DFT results

- rhodium trifluoride (space group R-3c): AM05 volume 12 Å³/atom; vs measured: volume 11.64 Å³/atom (diffraction)
- CsZnInF6 (space group P312): r2SCAN+SOC volume 19 Å³/atom
- ZnTe (space group F-43m), +2.4% uniaxial strain along [001]: PBEsol volume 28 Å³/atom; vs measured: unstrained ZnTe (F-43m): volume 28.22 Å³/atom (diffraction)
- MnPt (space group P4/mmm): rMS-RPBEl volume 14 Å³/atom; vs measured: volume 13.79 Å³/atom (diffraction)
- HfZrAsP (space group R3m): HSE06 volume 19 Å³/atom
- Ba2Al3Ag (space group R-3m): N12 volume 25 Å³/atom
- TaAsO5 (space group P4/nmm): MACE-MPA-0 (machine-learned potential) volume 13 Å³/atom
- Sr2LuPO6 (space group Fm-3m): MS0 volume 12 Å³/atom